Simulation summary

PBE+D3(BJ) predicts that Ta2WReS8 [Pmm2] (-1% biaxial strain in the (010) plane) has a density of states within about 0.4 eV of the Fermi energy of 0.221 states/eV per atom, a strain energy of 3.314 meV atom⁻¹ and a mean in-plane stress σ_∥ (positive = tensile) of -2.860 GPa.

GGA-PBE gives LaVO3 (lanthanum vanadite) [No. 62] (under biaxial strain of +0.5% in the (001) plane) a density of states within about 0.4 eV of the Fermi energy of 0.494 states/eV per atom, a degree of spin polarisation around E_F of 97.15 %, a highest spin magnetic moment among all atomic sites of 1.762 μB, a strain energy of 0.342 meV atom⁻¹ and a mean in-plane stress σ_∥ (positive = tensile) of 1.148 GPa. As measured, unstrained LaVO3 (distorted perovskite, Pnma) has an ordered moment of 1.3 μB (for V, neutron scattering).

DFT-LDA predicts that ordered Si1.5Ge0.5C [No. 156] has a density of states within about 0.4 eV of the Fermi energy of 0.141 states/eV per atom.

GGA-PBE predicts that the tantalum titanium oxide TaTi3O8 [No. 65] has a density of states within about 0.4 eV of the Fermi energy of 0.361 states/eV per atom and a degree of spin polarisation around E_F of 45.21 %.

GGA-PBE gives the Ce-Ni-Sn compound CeNiSn [No. 62] a density of states within about 0.4 eV of the Fermi energy of 2.060 states/eV per atom.

r2SCAN meta-GGA predicts that Ti2V3MoN6 [P3m1] (at 15 GPa) has a density of states within about 0.4 eV of the Fermi energy of 0.629 states/eV per atom.

DFT-LDA predicts that the zirconium tungsten aluminum carbide Zr3W3Al2C4 [No. 156] has a density of states within about 0.4 eV of the Fermi energy of 0.423 states/eV per atom.

LDA+SOC gives YGa3 [Pm-3m] a density of states within about 0.4 eV of the Fermi energy of 0.370 states/eV per atom.